First-principles data

Compound	Symmetry	Case	measured	Theory	Remark	Result
hexagonal YZnPb	P6₃/mmc, #194	(11-20) in-plane biaxial strain of -2.25%, no out-of-plane cell relaxation	-	r2SCAN	-	nearest-neighbor distance averaged over all atoms 2.806 angstrom; minimum first-shell distance around Zn 2.701 angstrom; longest Zn–neighbour distance in the first coordination sphere 2.924 angstrom
monoclinic Zn₃SnPb₂As₃Sb₃	Cm, #8	-	-	PBEsol	-	lowest optical phonon frequency at Γ (imaginary shown as negative) 30.82 1/cm
hexagonal Hf₃Co₂Ga₃	P-62m, #189	-	-	PET-OMat-S (machine-learned potential)	-	Voigt–Reuss–Hill shear modulus 68.08 GPa; Hill Young's modulus EH 173.9 GPa; C11 205.9 GPa; C12 96.94 GPa; C13 91.83 GPa; C33 198.2 GPa
Cs3RbK2Bi2	P3m1	-	-	HSE06	-	computed bandgap 0.42 eV
tetragonal Au₈Li	I4/mmm, #139	-	-	r2SCAN	-	bulk modulus 136 GPa
Fe4Pt3Pd	Pmmm	-	-	EAM (force field)	-	Voigt–Reuss–Hill shear modulus 57.31 GPa; Hill Young's modulus EH 157.2 GPa; Voigt-Reuss-Hill Poisson ratio ν_VRH 0.372; longitudinal wave speed cL in a polycrystal 4.372 km/s; transverse acoustic velocity vT in polycrystalline form 1.974 km/s; elastic Debye temperature θD 282.5 K
triclinic Au₄AlGa₃Te₈	P1, #1	-	-	PBEsol	-	directionally averaged hole effective mass (harmonic mean) 0.280 mₑ
rhombohedral Sc₃C	R-3c, #167	-	-	r2SCAN	-	formation enthalpy -0.36 eV/atom
La4Pb2O	I4/mmm	-	-	MACE-MPA-0 (machine-learned potential)	-	V/N 30.3 Å^3/atom
rhombohedral CdZnAsH	R-3m, #166	-	-	MACE-MPA-0 (machine-learned potential)	without LO-TO splitting	ω_max(Γ) 1500 1/cm
trigonal Hf₄TiS₅Se₅	P3m1, #156	(0001) in-plane biaxial strain of +2%, no out-of-plane cell relaxation	-	PBEsol+DMFT	-	maximum PM-phase persistent d-shell moment 0.000 μ_B; largest instantaneous d-electron local moment 1.421 μ_B
rhombohedral NiMoF₆	R-3, #148	+1.2% uniaxial strain parallel to [0001]	-	HSE06	-	computed minimum direct energy gap 2.342 eV; maximum site-projected spin moment 1.805 μ_B; energy difference ΔE with respect to the unstrained lattice 0.336 meV per atom; longitudinal stress in uniaxial tension (+) or compression (−) 0.697 GPa
tetragonal YPd₅Se	P4/mmm, #123	-	-	HSE06	-	computed bandgap 0.00 eV
alpha-oxygen	-	-	-	r²SCAN+D3(BJ)	-	V/N 17.8 Å^3/atom
D022 VPt₃	-	(001) in-plane biaxial strain of +2.4%, no out-of-plane cell relaxation	-	MEAM (force field)	-	energy difference ΔE with respect to the unstrained lattice 30.97 meV per atom; average in-plane stress (σxx + σyy)/2 (tensile > 0) 13.80 GPa
rhombohedral Cd₇SSe₅Te	R3m, #160	-	-	PBEsol	-	computed bandgap 0.00 eV
monoclinic C₂H₆Cd	P2₁/c, #14	-	volume = 11.16 Å³/atom (150 K, diffraction)	rVV10	-	V/N 10.3 Å^3/atom
AgAu5Sn4Sb4	P-1	at 2 GPa	-	PBEsol	-	V/N 23.2 Å^3/atom
rhombohedral Co₂Pt₃Cu₂	R3m, #160	-	-	EAM (force field)	-	lowest optical phonon frequency at Γ (imaginary shown as negative) 34.99 1/cm
monoclinic RhCo₂Pt₂	C2/m, #12	-	-	SCAN+rVV10	-	computed bandgap 0.00 eV
tetragonal ScRu₂Sb₂	I4/mmm, #139	-	-	PBEsol	-	density of states within about 0.2 eV of the Fermi energy 0.548 states/eV per atom
cubic MgNi₂	Fd-3m, #227	-	-	LAK	-	density of states within about 0.2 eV of the Fermi energy 0.935 states/eV per atom
Ru2NiGa2	I4mm	on the lattice of Ru2NiAl2	-	PBEsol	-	computed bandgap 0.00 eV
A15 trivanadium silicide	Pm-3n, #223	-	Young's modulus = 213 GPa (ultrasonic), C11 = 233.6 GPa (A15, single crystal, 77 K), C12 = 151 GPa (single crystal, 77 K, ultrasonic), C44 = 81 GPa (300 K)	r2SCAN	-	density of states within about 0.2 eV of the Fermi energy 1.442 states/eV per atom; Voigt–Reuss–Hill shear modulus 31.51 GPa; Hill Young's modulus EH 89.94 GPa; C11 226.2 GPa; C12 196.2 GPa; C44 51.50 GPa
rhombohedral PdPt₂Sb₂	R-3m, #166	-	-	PBEsol	-	formation enthalpy -0.40 eV/atom
hexagonal Pd₃C	P6₃22, #182	-	-	vdW-DF2	-	density of states within about 0.2 eV of the Fermi energy 0.460 states/eV per atom
tetragonal BaMgAuSi₂	I-4m2, #119	-	-	r2SCAN	-	C33 129.1 GPa; C44 61.31 GPa; Voigt-Reuss-Hill Poisson ratio ν_VRH 0.219; longitudinal wave speed cL in a polycrystal 4.609 km/s; transverse acoustic velocity vT in polycrystalline form 2.765 km/s; elastic Debye temperature θD 325.3 K
hexagonal molybdenum ditelluride	P-6m2, #187	under an applied pressure of 2 GPa	-	LDA (VWN)	-	CBM effective mass 0.49 mₑ
In2O3	Cmc21	-	In2O3 (cubic, Ia-3): formation enthalpy = -925.79 kJ/mol, or -1.919 eV/atom (298.15 K)	PBEsol	-	formation enthalpy -1.31 eV/atom
hexagonal ScTiPt	P-62m, #189	-	-	PBEsol	-	V/N 18.1 Å^3/atom
ReCo2Si	Fm-3m	on the lattice of MnCo2Si	-	HSE06	-	magnetic moment 1.21 μ_B/atom
orthorhombic URh₂Ga₂	Fmmm, #69	-	-	r2SCAN	-	V/N 17.8 Å^3/atom